First-principles data

With HISS, we obtain for rhombohedral Sc4SeTe5 (space group No. 166) a calculated direct gap Eg,dir of 2.012 eV. Calculations on tetragonal sodium sulfhydrate (space group No. 87) (biaxial ε∥ = -2.4%, (001) plane) with evGW0@r²SCAN yield a calculated direct gap Eg,dir of 5.310 eV. Calculations on rhombohedral bismuth iron oxide (space group No. 161) (biaxial ε∥ = -1%, (0001) plane) with HSE yield a calculated direct gap Eg,dir of 3.606 eV, a largest on-site spin moment of 4.057 μ_B, a strain energy of 2.542 meV per atom and an average in-plane stress (tensile positive) of -3.273 GPa. In the lab, unstrained BiFeO3 (rhombohedrally distorted perovskite, R3c) shows an ordered moment of 4.11 μB (single crystal, for Fe). Calculations on MgBeZnSe3 (space group P3m1) (+3.6% shear strain between [1-100] and [0001]) with r²SCAN+rVV10 yield a calculated direct gap Eg,dir of 2.717 eV. Calculations on chalcopyrite ZnGeP2 (space group I-42d) (-1% biaxial strain in the (001) plane) with HSE yield a calculated direct gap Eg,dir of 2.163 eV. When unstrained ZnGeP2 (chalcopyrite, I-42d) is measured, the smallest direct gap is 2.37 eV (300 K, A transition, pseudodirect material). With evGW0@PBEsol, we obtain for orthorhombic calcium indium oxide (space group No. 63) a calculated direct gap Eg,dir of 3.227 eV. When CaIn2O4 (orthorhombic, Pnma) is measured, the band gap is 3.88 eV (powder, diffuse reflectance). Calculations on tetragonal NaBTiO4 (space group No. 82) with TASK yield a calculated direct gap Eg,dir of 5.106 eV. Calculations on RbKZn2P2 (space group P-3m1) with HSE yield a calculated direct gap Eg,dir of 1.635 eV. With GGA-PBEsol, we obtain for beta-tellurium(VI) oxide (remark: doubtful: two programs disagree under PBEsol) a calculated direct gap Eg,dir of 1.359 eV. Calculations on rhombohedral RbCsHCl (space group No. 160) (biaxial ε∥ = +1.6%, (0001) plane) with WC yield a calculated direct gap Eg,dir of 3.482 eV. With r²SCAN0, we obtain for trigonal Mg2STe (space group No. 156) a calculated direct gap Eg,dir of 3.356 eV. Calculations on Ba3SrAg4Se6 (space group Cm) with r²SCAN+SOC yield a calculated direct gap Eg,dir of 1.484 eV. With r²SCAN, we obtain for Sr4MgTe5 (space group R-3m) (on the lattice of Ca4MgTe5) a calculated direct gap Eg,dir of 2.551 eV. Calculations on hexagonal CdBaBO3F (space group No. 174) (same cell size and shape as BaZnBO3F) with r²SCAN0 yield a calculated direct gap Eg,dir of 6.485 eV. With rVV10, we obtain for triclinic As2OSeS (space group No. 1) (biaxial ε∥ = -1.6%, (010) plane) a calculated direct gap Eg,dir of 0.629 eV. With B3PW91, we obtain for orthorhombic TlNa4I5 (space group No. 71) a calculated direct gap Eg,dir of 4.269 eV. Calculations on SbInSe3 (space group P21/m) with HSE03 yield a calculated direct gap Eg,dir of 1.372 eV. As measured, SbInSe3 (Pnma) has a band gap of 0.92 eV (optical measurement). Calculations on trigonal AlGaInN3 (space group No. 156) (ε = +2% along [0001], all other strain components zero) with HSE yield a calculated direct gap Eg,dir of 1.765 eV. With LDA, we obtain for orthorhombic CdMgSTe (space group No. 25) (biaxial ε∥ = -3%, (001) plane) a calculated direct gap Eg,dir of 0.804 eV. Calculations on Ga3BN2P2 (space group P-4m2) (on the lattice of Al3BN2P2) with HSE yield a calculated direct gap Eg,dir of 1.237 eV. With PBE0+SOC, we obtain for rhombohedral Ga7Sb5As2 (space group No. 160) a calculated direct gap Eg,dir of 0.516 eV. Calculations on rhombohedral IrAuSe2 (space group No. 166) with HSE yield a calculated direct gap Eg,dir of 2.216 eV. Calculations on calcite-type cadmium(II) carbonate with LDA yield a calculated direct gap Eg,dir of 3.851 eV. With HSE, we obtain for TiMnRhGe (space group F-43m) (+1.6% biaxial strain in the (001) plane) a calculated direct gap Eg,dir of 1.369 eV, a strain energy of 8.728 meV per atom and an average in-plane stress (tensile positive) of 6.571 GPa. Calculations on InGaAlAs3 (space group Cm) with DSH yield a calculated direct gap Eg,dir of 1.562 eV. Calculations on hexagonal Ca4N2ClI (space group No. 187) (at 2 GPa) with mTASK yield a calculated direct gap Eg,dir of 3.912 eV. With HSE06+D3(BJ), we obtain for orthorhombic silicon monotelluride (space group No. 36) (biaxial ε∥ = -1%, (010) plane) a calculated direct gap Eg,dir of 1.201 eV, a strain energy of 1.818 meV per atom and an average in-plane stress (tensile positive) of -1.079 GPa. With HSE, we obtain for rhombohedral AlSc2Na3Sb3H3 (space group No. 146) a calculated direct gap Eg,dir of 1.220 eV and a hole effective mass mh* harmonically averaged over directions of 0.752 m₀. With GGA-PBEsol, we obtain for monoclinic ZnMgK2STe2 (space group No. 8) a calculated direct gap Eg,dir of 2.104 eV. Calculations on rhombohedral MgPdF6 (space group No. 148) (same cell size and shape as PdZnF6) with DD-RSH-CAM yield a calculated direct gap Eg,dir of 7.805 eV. Calculations on rhombohedral Tl2MgS4 (space group No. 166) with LDA yield a calculated direct gap Eg,dir of 0.201 eV. With HSE12, we obtain for trigonal AlBP2 (space group No. 156) a calculated direct gap Eg,dir of 2.418 eV.